Simulation summary

According to MS2, LaAu [Pnma] has a unit-cell parameter a of 7.587 Å, a lattice parameter b of 4.814 Å and a length of lattice vector c of 5.861 Å. In the lab, LaAu (Pnma) shows a = 7.605 Å (single crystal, 295 K, single-crystal X-ray diffraction, on the paper's own axes).

At the LAK level, Cs2Sb [Pnma] shows a unit-cell parameter a of 16.602 Å, a lattice parameter b of 6.530 Å and a length of lattice vector c of 11.368 Å. Experiment gives it a = 15.985, b = 6.319, c = 10.995 Å (diffraction, on the paper's own axes).

According to RPBE, orthorhombic Ce1 Te3 [#63] (remark: it relaxed far from the starting structure) has a unit-cell parameter a of 4.444 Å, a lattice parameter b of 30.458 Å and a length of lattice vector c of 4.489 Å. Experiment gives Ce1 Te3 (Cmcm) b = 26.02 Å (single crystal, X-ray diffraction, on the paper's own axes).

According to B3LYP, orthorhombic Ca2 Cu1 O3 [#71] has a unit-cell parameter a of 3.292 Å, a lattice parameter b of 3.802 Å and a length of lattice vector c of 12.299 Å. As measured, Ca2 Cu1 O3 (Immm) has a = 3.259, b = 3.779, c = 12.239 Å (diffraction, on the paper's own axes).